Computed values

Within r²SCAN, Cl₆TaZr in Fm-3m is found to have a calculated band gap of 0.00 eV.

Sc2AlInN4 in C2 was studied in GGA-PBEsol, where its calculated band gap equals 1.54 eV.

Within HSE06@PBE, SnGe4Te5 in Cm (+1.2% biaxial strain in the (001) plane) (remark: doubtful: the step to a band edge, which was taken from another method's bands, may not hold here) is found to have a calculated band gap of 0.78 eV.

Within HSE06, ordered In₀.₇₅Ga₀.₂₅AlO₃ in R3 (under 5 GPa pressure) is found to have a calculated band gap of 4.61 eV.

Within GGA-PBEsol, Cs₂H₆InSc in Fm-3m (lattice parameters set to Cs₂InAlH₆ values) is found to have a calculated band gap of 0.33 eV.

Within HSE06+D3(BJ), ordered In₀.₅Ga₀.₅N in P3m1 is found to have a calculated band gap of 1.31 eV. In the lab, In0.5Ga0.5N (alloy, wurtzite, P63mc) shows a band gap of 1.75 eV (film, 295 K, optical absorption).

Within GGA-PBE, CeLaOs₄ in F-43m is found to have a calculated band gap of 0.00 eV.

Within PBE0@PBE, tetragonal barium dioxide in I4/mmm is found to have a calculated band gap of 4.66 eV.

monoclinic dilithium carbonate (ε_biax = -0.75% in the (100) plane) was studied in HSE06@PBE, where its calculated band gap equals 7.22 eV. Experimentally, unstrained Li2CO3 (C2/c) has an optical gap of 7.5 eV (roughly, between 7.1 and 7.6 eV by the onset's assumed shape, at 295 K, by reflection electron energy loss spectroscopy).

Within GGA-PBE, Al₂InP₃ in Cmc2₁ (ε_biax = -1.5% in the (001) plane) (remark: doubtful: the k-points may have missed a band edge, or a crossing of bands) is found to have a calculated band gap of 1.85 eV.

Within PBE0, CuPt-ordered GaP₀.₅As₀.₅ is found to have a calculated band gap of 2.61 eV. Experimentally, GaP0.5As0.5 (alloy, F-43m) has a band gap of 2.05 eV.

Within optB88-vdW, ordered GaP₀.₂₅As₀.₇₅ in P-43m is found to have a calculated band gap of 0.23 eV. As measured, GaP0.25As0.75 (alloy, F-43m) has a band gap of 1.72 eV (film, photoluminescence).

Within PBE0@PBE, PbGa2O4 in Ama2 is found to have a calculated band gap of 5.49 eV.

ordered In₀.₁₂₅Al₀.₈₇₅N in Cm (-0.8% [100] uniaxial strain) was studied in GGA-PBEsol, where its calculated band gap equals 2.65 eV.

ordered Sn₁.₅Ge₀.₅SiN₄ in C2 (+1.6% [010] uniaxial strain, lateral dimensions fixed) was studied in HSE06@PBE, where its calculated band gap equals 2.00 eV.

delafossite silver indium oxide (biaxially strained by -3.6% in the (10-10) plane, cell otherwise fixed) was studied in LDA, where its calculated band gap equals 0.57 eV. Experiment gives unstrained AgInO2 (3-layer polytype, R-3m) a band gap of 2.05 eV (powder, diffuse reflectance).